Computed values

Task: estimate the SevenNet-l3i5 (machine-learned potential) result for Ni₂CoCuIn₂ in #156 ((0001) biaxial strain, ε = +3%).
Answer: energy relative to the unstrained cell 19.33 meV/atom and mean in-plane stress, positive in tension 7.102 GPa

Task: estimate the r2SCAN+rVV10 result for C₆H₁₂N₂PdS₄ in #2 (pressure: 6 GPa).
Answer: hole mass (harmonic mean over directions) 1.979 m_e

Q: What does HSEsol give for fergusonite lutetium tantalate in #15?
A: The theoretical smallest direct gap is 5.724 eV.

Task: estimate the PET-OMat-S (machine-learned potential) result for TaNb₅N₆ in #38.
Answer: shear modulus (Hill average) 214.3 GPa, Young's modulus (Hill average) 526.0 GPa, Poisson's ratio (Hill average) 0.227, longitudinal speed of sound in a polycrystal 8.164 km/s, transverse speed of sound in a polycrystal 4.851 km/s and elastic Debye temperature 717.3 K

Q: What does SevenNet-l3i5 (machine-learned potential) give for A15 V₃Pt in #223 (pressure: 6 GPa)?
A: The volume is 14 Å³/atom.
In experiments on V3Pt (Pm-3n) at ambient pressure, the volume is 13.95 Å³/atom (diffraction).

Q: What does rev-vdW-DF2 give for Bi₂Sb₂STe₅ in #10 ((001) biaxial strain, ε = +0.5%)?
A: The volume is 33 Å³/atom.

Q: What does r2SCAN meta-GGA give for CrZnO2 in R-3m?
A: The density is 5.418 g/cm³, the mean distance to the nearest neighbour is 1.995 Å, the lattice constant a is 2.938 Å, the lattice constant c is 18.38 Å and the mean distance from the Cr site to its 6 nearest neighbours is 1.981 Å.

Q: What does DFT-LDA give for V₅W₃ in #123?
A: The density of states within about 0.2 eV of the Fermi level is 1.109 states/eV per atom.

Task: estimate the r2SCAN meta-GGA result for γ′-Pt₃Al ((110) biaxial strain, ε = -1.6%).
Answer: density 17.54 g/cm³, mean distance to the nearest neighbour 2.707 Å, shortest distance from Pt to its first shell of neighbours 2.707 Å, longest distance from Pt to its first shell of neighbours 2.795 Å and strain normal to the (110) plane 1.599 %
In the lab, unstrained Pt3Al (phase not stated) shows a density of 17.453 g/cm³ (X-ray).

Q: What does SevenNet-l3i5 (machine-learned potential) give for ScPb₂TaO₆ in #127?
A: The formation energy is -2.4 eV/atom.

Q: What does PET-OMat-S (machine-learned potential) give for FeCo2Ga4 in I4/mmm (+1.2% biaxial strain in the (001) plane)?
A: The energy relative to the unstrained cell is 2.366 meV/atom and the mean in-plane stress, positive in tension is 2.381 GPa.

Q: What does r2SCAN+D3(BJ) give for TaMo₃Se₈ in #187 (+1.6% equibiaxial strain in (0001), other strain components zero)?
A: The mean distance to the nearest neighbour is 2.556 Å, the shortest distance from Ta to its first shell of neighbours is 2.581 Å and the longest distance from Ta to its first shell of neighbours is 2.581 Å.

Task: estimate the MACE-MPA-0 (machine-learned potential) result for C15 ZrCo2 in Fd-3m.
Answer: volume 14 Å³/atom
In the lab, it shows a volume of 13.89 Å³/atom (diffraction).

Task: estimate the PET-MAD-S 1.6 (machine-learned potential) result for Hf3MoC3N in Amm2.
Answer: formation energy -1.1 eV/atom

Task: estimate the HSEsol result for Fe₂TeSe₆ in #136.
Answer: theoretical band gap 0.0 eV

Q: What does SevenNet-l3i5 (machine-learned potential) give for FePd5 in P4/mmm (remark: without LO-TO splitting)?
A: The highest zone-center phonon is 444 cm-1.

Task: estimate the r2SCAN+D3(BJ) result for C9H4Cl3IO in P-1 (at 3 GPa).
Answer: lattice constant a 3.850 Å, lattice constant b 9.811 Å, lattice constant c 12.76 Å, density 2.616 g/cm³, mean distance to the nearest neighbour 1.331 Å and shortest distance from Cl to its first shell of neighbours 1.712 Å
Experiment gives C9H4Cl3IO (P-1) a = 4.266, b = 10.494, c = 13.381 Å (single crystal, 296 K, single-crystal X-ray diffraction, on the paper's own axes).

Task: estimate the N12 result for WNi8 in I4/mmm.
Answer: density of states within about 0.2 eV of the Fermi level 1.123 states/eV per atom

Task: estimate the rev-vdW-DF2 result for Sb₇PS₁₂ in #6.
Answer: hole mass (harmonic mean over directions) 0.818 m_e

Q: What does PET-MAD-S 1.6 (machine-learned potential) give for thallium fluoride (TlF) in #225?
A: The volume is 22 Å³/atom.
In the lab, TlF (Pma2) shows a volume of 21.63 Å³/atom (diffraction).

Task: estimate the B3PW91 result for K4InBrCl4 in Cm (+2.4% biaxial strain in the (001) plane).
Answer: theoretical smallest direct gap 4.583 eV

Task: estimate the optB88-vdW result for ScIr2Hf in Fm-3m.
Answer: density of states within about 0.2 eV of the Fermi level 0.765 states/eV per atom and mean Fermi velocity 4.909 10⁵ m/s

Q: What does r2SCAN meta-GGA give for Ti₂TaMoRh₂ in #99 (remark: without LO-TO splitting)?
A: The highest zone-center phonon is 264 cm-1.

Task: estimate the HSE06 hybrid DFT result for P₄Te₃ in #166 (remark: doubtful: it includes the strain energy of another functional's geometry).
Answer: formation energy 0.3 eV/atom

Task: estimate the rMS-RPBEl result for MoZrTi₂O₈ in #89 (pressure: 1.5 GPa).
Answer: magnetic moment 0.2 μB/atom

Q: What does r2SCAN+rVV10 give for tin(II) oxalate (SnC₂O₄) in #15 ((001) biaxial strain, ε = -1%)?
A: The volume is 13 Å³/atom.

Q: What does r2SCAN meta-GGA give for Cs₂WO₃ in #190?
A: The electron effective mass is 1.92 m_e.

Task: estimate the N12 result for IrCu₃ in #12 (+2% equibiaxial strain in (001), other strain components zero).
Answer: theoretical band gap 0.0 eV

Q: What does DD-PBE0 give for C₂H₁₆Ga₉N in #4?
A: The theoretical smallest direct gap is 2.847 eV.

Q: What does OFR2 give for B2 ruthenium aluminide in #221 ([001], [110] shear strain component = +3%)?
A: The density of states within about 0.2 eV of the Fermi level is 0.773 states/eV per atom, the mean Fermi velocity is 5.643 10⁵ m/s, the energy relative to the unstrained cell is 5.093 meV/atom and the shear stress is 4.145 GPa.

Q: What does r2SCAN meta-GGA give for FeRh₂S₄ in #2 (+2% axial strain along [001] at fixed cross-section)?
A: The largest spin moment on one atom is 3.334 μB, the energy relative to the unstrained cell is 3.564 meV/atom and the uniaxial stress, positive in tension is 3.448 GPa.

Task: estimate the DFT (PBEsol) result for rock-salt zinc oxide (uniaxial strain ε = -1.5% along [001]).
Answer: theoretical band gap 0.9 eV
In experiments on unstrained ZnO (P63mc), the band gap is 3.2 eV (bulk).